- SnSi₂O₆ (C2, No. 5), P substituting for O (site 2 of 3), 1/24 substitution: revPBE (remark: doubtful: it includes the strain energy of another functional's geometry) ΔE_sub 5.36 eV
- Cu₂NiPt (Pmm2, No. 25): DFT-PBEsol K0 208 GPa
- Mn2Sb (P4/nmm), (100) surface, 9.7 Å film: DFT-PBEsol (remark: not the ground state) net spin moment 1.99 μB/atom
- NbHfO₄ (P4̄m2, No. 115), neutral Hf on the Nb site, supercell of 24 atoms: DFT (LDA) (remark: doubtful) electronic density of states near the Fermi level (within about 0.4 eV) 0.431 states/eV per atom
- GeHf₂N₄ (P2₁/m, No. 11): DFT-PBEsol (remark: doubtful) direction-averaged hole mass mh (harmonic mean) 1.284 mₑ
- CdI2-type tin diselenide, two-dimensional (2D) nanosheet, 5 layers thick: RPBE+D3 VBM depth below vacuum 5.90 eV
- SbInSeTe2, neutral Te vacancy (next to 3 Sb) in a sheet, 35-atom cell, from the pure elements: optB88-vdW (remark: doubtful: it includes the strain energy of another functional's geometry) energy of formation 1.20 eV
- rocksalt sodium fluoride (Fm3̄m, No. 225): HSE06@PBE calculated energy gap 8.51 eV [lab value: band gap = 11.9 eV]
- ScAgSn (P31m): r²SCAN+D3(BJ)-ATM electronic density of states near the Fermi level (within about 0.4 eV) 0.255 states/eV per atom
- Al₃In₃P₂Sb₄ (P3m1, No. 156), neutral In vacancy defect (next to 3 P and 1 Sb), 36-atom cell, μi = μi(pure element): DFT-PBE (remark: doubtful) energy of formation 3.25 eV
- fluorite thorium dioxide, F substituting for O, 1/16 substitution: DFT-r2SCAN length of lattice vector a 5.614 Å, average distance from the dopant site to its 4 nearest neighbors 2.503 Å, relative change in volume per atom 0.671 %
- Co3Al8 (C2/m): SevenNet-0 (machine-learned potential) lowest optical phonon frequency at Γ (imaginary shown as negative) 87.16 cm-1
- CoMnVSc(110) (P4mm, No. 99), 6.2 Å slab: DFT-PBE (remark: doubtful: it includes the strain energy of another functional's geometry) surface formation energy 2.00 J m⁻²
- ZnMgHgSe₃ (P1, No. 1): MACE-MPA-0 (machine-learned potential) energy of mixing ΔE_mix (reference states: HgZn₂Se₃ and HgMg₂Se₃, both in space group Imm2) 5.307 meV/atom
- orthorhombic germanium selenide, two-dimensional (2D) nanosheet, 3 layers thick: rev-vdW-DF2 electron affinity 3.85 eV [lab value: GeSe (Pnma): electron affinity = 4.27 eV (ionisation energy less the band gap)]
- Pb₃SnTe₂Se₂, two-dimensional (2D) nanosheet: DFT-PBE (remark: doubtful) electron affinity 3.24 eV
- cotunnite-type calcium hydride (Pnma, No. 62), neutral interstitial F, supercell of 24 atoms: DFT-PBEsol maximum displacement of a host atom from its unrelaxed position 2.609 Å
- β-quartz silica: DFT-PBE (remark: doubtful: it includes the strain energy of another functional's geometry) E_form -2.80 eV atom⁻¹ [lab value: SiO2 (cristobalite): formation enthalpy = -909.5 kJ/mol (298 K, marked uncertain)]
- NiAs-type titanium monosulfide: DFT-PBE length of lattice vector a 3.259 Å, length of lattice vector c 6.465 Å, crystal density 4.464 g/cm³, mean NN distance 2.480 Å, shortest interatomic distance 2.480 Å [lab value: a = 3.305, c = 6.36 Å, density = 4.46 g/cm³]
- HfTiO4 (I41/amd): DFT-PBE crystal density 7.835 g/cm³, mean NN distance 2.136 Å, length of lattice vector a 4.977 Å, length of lattice vector c 9.938 Å, average bond length from Ti to its 8 closest atoms 2.127 Å [lab value: HfTiO4 (Pbcn): density = 7.21 g/cm³]
- Cr2Si2Te5S, sheet: DFT-HSE06 largest local spin magnetic moment μ_spin 3.410 μ_B
- Sn₄Ge₂Se₃Te₃ (Pm, No. 6), neutral Ge vacancy defect (next to 1 Se and 5 Te), 24-atom cell, μi = μi(pure element): DFT-PBEsol energy of formation 0.38 eV
- rock-salt ZrN (Fm-3m), neutral B interstitial, 32-atom cell: TPSS electronic density of states near the Fermi level (within about 0.4 eV) 0.288 states/eV per atom
- AlGaInN₃(112̄0) (P3m1, No. 156), 8.2 Å slab: DFT-PBE VBM depth below vacuum 5.19 eV